Computed values

compound	space group	case	functional	remark	E_form [eV atom⁻¹]	experimental value
HfMoSe4	-	sheet	PBE	-	-0.82	-
InB2Sb3	Imm2	-	PET-MAD-S 1.6 (machine-learned potential)	-	0.28	-
CdTiO3 (cadmium titanium oxide)	R3c	-	r2SCAN	doubtful: it includes the strain energy of another functional's geometry	-2.54	CdTiO3 (R-3): formation enthalpy -2.551 eV/atom (298 K, Barin's thermochemical tables)
Rb2AuCuO2 (rubidium gold copper oxide)	C2/m	-	r2SCAN	-	-0.98	-
MgCu2HfO4 (magnesium copper hafnium oxide)	P-6m2	-	MS2	doubtful: it includes the strain energy of another functional's geometry	-1.77	-
intermetallic NbW	R-3m	-	rSCAN	doubtful: it includes the strain energy of another functional's geometry	0.44	-
Li2La2V3O10	I4/mmm	-	PBE+U	-	-2.88	-
Nb2TiVO8 (niobium titanium vanadium oxide)	Pmmm	-	PBEsol	-	-2.71	-
ZnSnSeTe	R3m	-	LDA	-	-0.27	-
YScN2 (yttrium scandium nitride)	P3m1	-	PBEsol	-	-1.94	-
HfZr6CN6	Cm	-	PET-MAD-S 1.6 (machine-learned potential)	-	-1.87	-
NaLiSnMoO6	R3	-	PBE	doubtful: it includes the strain energy of another functional's geometry	-1.77	-
ordered MgHf0.5Zr0.5O3	P4/mmm	-	r2SCAN	-	-2.75	-
IrPdGe (iridium palladium germanide)	P4/nmm	-	SevenNet-0 (machine-learned potential)	-	-0.37	-
corundum-type In2O3	R-3c	-	PBE	-	-1.54	formation enthalpy -925.92 kJ/mol (α, 298 K)
Al5P3N2	R3m	-	PBE	-	-0.61	-
ordered TiPtGe0.5Si0.5	Pmn21	-	LDA	doubtful: it includes the strain energy of another functional's geometry	-0.93	-
ordered Zr0.5Ti0.5O2	Cmmm	-	PBEsol	doubtful: it includes the strain energy of another functional's geometry	-3.35	ZrTiO4 (orthorhombic alpha-PbO2 type, disordered, Pbcn): formation enthalpy -2015 kJ/mol (powder, 298 K, oxide-melt solution calorimetry with tabulated oxide enthalpies)
Be3Cd2Zn2S7	R3m	-	PBEsol	-	-0.78	-
alpha-PbO2-type SnO2	-	-	SevenNet-0 (machine-learned potential)	-	-1.67	SnO2 (tetragonal, P42/mnm): formation enthalpy -580.7 kJ/mol (298 K)
intermetallic SrHf7	Pmm2	-	BLYP	-	0.23	-
BaPbPI	Pmm2	-	PBE	-	-0.69	-
ordered AlP0.5As0.5	P-4m2	-	PBE+D4	-	-0.51	-
intermetallic ScTaPd6	P4/mmm	-	PBE	doubtful: it includes the strain energy of another functional's geometry	-0.66	-